{"formula": "Sr2CuO4", "sg": "I4/mmm", "xc": "HSE06", "atomic volume [A^3/atom]": 13.0}
{"formula": "CuBiS2", "sg": "Pnma", "case": "at 3 GPa", "xc": "PET-MAD-S 1.6 (machine-learned potential)", "atomic volume [A^3/atom]": 20.9, "experiment": "CuBiS2 (Pnma) at ambient pressure: volume = 21.85 Å³/atom (diffraction)"}
{"formula": "MgGeSbAsO8", "sg": "Cm", "xc": "vdW-DF-cx", "atomic volume [A^3/atom]": 12.0}
{"formula": "Ga₂InSb₂", "sg": "P-3m1", "xc": "LDA", "atomic volume [A^3/atom]": 25.6}
{"formula": "Sc₅Co₄Ni", "sg": "P4/mmm", "xc": "r2SCAN", "atomic volume [A^3/atom]": 15.5}
{"formula": "Sr₂CaCo₃Si₆", "sg": "C2/m", "xc": "vdW-DF3-opt2", "atomic volume [A^3/atom]": 17.9}
{"formula": "HfRh₂Pt", "sg": "P4/mmm", "xc": "MACE-MPA-0 (machine-learned potential)", "atomic volume [A^3/atom]": 15.8}
{"formula": "NaHS", "sg": "P21/m", "xc": "PET-OMat-S (machine-learned potential)", "atomic volume [A^3/atom]": 17.5}
{"formula": "BGa₂As₂Sb", "sg": "P3m1", "xc": "SCAN", "atomic volume [A^3/atom]": 21.2}
{"formula": "La₇Zn", "sg": "Fm-3m", "xc": "SevenNet-0 (machine-learned potential)", "atomic volume [A^3/atom]": 34.1}
{"formula": "Pt2CuSi", "sg": "P4/mmm", "xc": "MACE-MPA-0 (machine-learned potential)", "atomic volume [A^3/atom]": 13.9}
{"formula": "Sc2NbAlC", "sg": "P4/mmm", "xc": "PBEsol", "atomic volume [A^3/atom]": 16.7}
{"formula": "SnH₃Cl", "sg": "Cmc2₁", "case": "pressurized to 4 GPa", "xc": "r2SCAN+rVV10", "atomic volume [A^3/atom]": 14.3}
{"formula": "Cs2KRbAu2P2", "sg": "Pm", "xc": "PBEsol", "atomic volume [A^3/atom]": 31.2}
{"formula": "Hf₃ZrN₄", "sg": "P4/mmm", "xc": "rev-vdW-DF2", "atomic volume [A^3/atom]": 11.7}
{"formula": "Ba₂Au₂SnSbGe₄", "sg": "Amm2", "xc": "HSE03+SOC", "atomic volume [A^3/atom]": 24.9}